First-principles data

| Formula | Symmetry | Case | Theory | Remark | Result | experiment |
|---|---|---|---|---|---|---|
| CsCl-type CsBr | - | - | DFT-r2SCAN | - | static k value 7.2 | static permittivity 6.5 (CsCl type, at 970 kHz) |
| Ni | - | - | optB86b-vdW | - | longitudinal sound speed 6.17 km s⁻¹; transverse sound speed c<sub>T</sub> 3.31 km s⁻¹; Debye characteristic temperature 496 K | longitudinal speed of sound 5.63 km/s (polycrystal, 293 K), transverse speed of sound 2.972 km/s (commercially pure), Debye temperature 450 K (fcc) |
| LiI | Fm-3m | - | vdW-DF3-opt2 | - | calculated bandgap 4.33 eV | optical gap 5.94 eV (lowest exciton peak) |
| rhombohedral V<sub>2</sub>O<sub>3</sub> | - | - | HSE06+D3 | - | calculated smallest direct gap 2.10 eV | V2O3 (monoclinic, antiferromagnetic insulator, C2/c): band gap 0.75 eV (single crystal, optical conductivity) |
| danburite (CaSi<sub>2</sub>B<sub>2</sub>O<sub>8</sub>) | - | - | revPBE | - | cell volume per atom 11.1 Å3/atom | volume 10.45 Å³/atom (298 K, diffraction) |
| Rb3Nb2AsSe11 | Cc | on the r2SCAN+rVV10 structure | LAK | - | calculated bandgap 1.60 eV | - |
| orthorhombic LaGaO<sub>3</sub> | - | - | PBE+D3 | - | elastic constant C<sub>33</sub> 295 GPa; elastic constant C<sub>44</sub> 91.8 GPa; elastic constant C<sub>66</sub> 95.9 GPa | - |
| Ba<sub>2</sub>BiInS<sub>5</sub> | No. 36 | - | r2SCAN+rVV10 | - | a-axis length 4.173 Å; unit-cell parameter b 18.319 Å; unit-cell parameter c 12.796 Å | a = 4.253, b = 18.252, c = 12.685 Å (293 K, diffraction, on the paper's own axes) |
| SrB4O7 | Pmn21 | - | DFT-PBE | - | E<sub>form</sub> -2.60 eV per atom | formation enthalpy -3332.6 kJ/mol (orthorhombic, 298 K) |
| U3Si | I4/mcm | - | B3LYP | - | E<sub>form</sub> -0.31 eV per atom | formation enthalpy -100 kJ/mol (fluorine bomb calorimetry) |
| ottemannite Sn2S3 | Pnma | - | revPBE | it relaxed far from the starting structure | a-axis length 10.732 Å; unit-cell parameter b 3.778 Å; unit-cell parameter c 18.973 Å | a = 8.864, b = 3.747, c = 14.02 Å (diffraction, on the paper's own axes) |
| defect chalcopyrite CdGa<sub>2</sub>S<sub>4</sub> | - | - | OFR2 | - | cell volume per atom 22.3 Å3/atom | volume 22.37 Å³/atom (diffraction) |
| BeTe | No. 216 | - | vdW-DF3-opt2 | - | a-axis length 5.638 Å | a = 5.626 Å (sphalerite, 298 K) |
| Ba<sub>3</sub>V<sub>2</sub>O<sub>8</sub> | No. 166 | using the r²SCAN-relaxed structure | LC-ωPBE | - | calculated bandgap 10.95 eV | optical gap 4.0 eV (rhombohedral, fundamental absorption boundary, optical absorption) |
| Dy<sub>3</sub>Ga<sub>5</sub>O<sub>12</sub> garnet | - | - | revPBE+D3 | 4f levels left out | calculated bandgap 3.49 eV | - |
| spinel LiTi<sub>2</sub>O<sub>4</sub> | No. 227 | - | optB86b-vdW | - | longitudinal sound speed 7.81 km s⁻¹; transverse sound speed c<sub>T</sub> 4.28 km s⁻¹; Debye characteristic temperature 644 K | Debye temperature 685 K (spinel, 10 K, calorimetric, specific heat T^3 term) |